{"compound": "stishovite (SiO2)", "method": "GLLB-SC", "calculated band gap [eV]": 8.97, "measured": "optical gap = 8.75 eV (single crystal, 290 K, optical absorption threshold)"}
{"compound": "TaLaBa2O6", "space_group": "C2/m", "method": "PBEsol0", "calculated band gap [eV]": 5.75}
{"compound": "Hf2GeSiO8", "space_group": "I-4", "system": "+2% biaxial strain in the (100) plane", "method": "HSE06@PBE", "calculated band gap [eV]": 6.13}
{"compound": "Hg2As3I", "space_group": "C2/c", "method": "DFT (PBE)", "calculated band gap [eV]": 0.63}